Simulation summary

Task: estimate the HSE06+D3 result for Cd5(SH)2S3BrCl [Pmn21].
Answer: calculated least direct gap 2.33 eV, calculated band gap with spin-orbit coupling 2.33 eV, density 4.26 g/cm³ and energy above competing phases 31 meV/atom

Q: What does HSE06 give for RbCuTe [P4/nmm]?
A: The calculated least direct gap is 1.58 eV and the calculated band gap with spin-orbit coupling is 1.33 eV.

Q: What does HSE06 give for Zn2O(SeO3) [P213]?
A: The calculated least direct gap is 4.94 eV.

Task: estimate the HSE06 result for In3W4Se11 [P-3].
Answer: calculated least direct gap 1.83 eV and calculated band gap with spin-orbit coupling 1.37 eV

Task: estimate the HSE06 result for Li2BiTaO6 [Pc].
Answer: calculated least direct gap 2.66 eV and calculated band gap with spin-orbit coupling 2.66 eV

Q: What does HSE06 give for ordered CdTe0.75Se0.25 [Pmm2]?
A: The calculated least direct gap is 1.39 eV.

Task: estimate the r²SCAN0 result for Mg15BeO16 [P42/nmc].
Answer: calculated least direct gap 4.31 eV, density 2.46 g/cm³ and energy above competing phases 447 meV/atom

Experimentally, MgTe (F-43m) has a band gap of 3.6 eV.
Q: What does HSE06 give for magnesium telluride [P-3m1]?
A: The calculated least direct gap is 2.70 eV.

Task: estimate the HSE06 result for Cu2Ti4O9 [C2/m].
Answer: calculated least direct gap 2.58 eV

Q: What does HSE06 give for Ca4TiN4 [P-1]?
A: The calculated least direct gap is 2.62 eV.

Q: What does r2SCAN give for SrCo2F6 [Cm]?
A: The calculated least direct gap is 1.85 eV.

In experiments on ZnSiO3 (R-3), the density is 5.253 g/cm³ (ilmenite, X-ray density, powder X-ray diffraction).
Task: estimate the HSE06+D3 result for ilmenite-type zinc metasilicate.
Answer: calculated least direct gap 6.44 eV, density 5.36 g/cm³ and energy above competing phases 65 meV/atom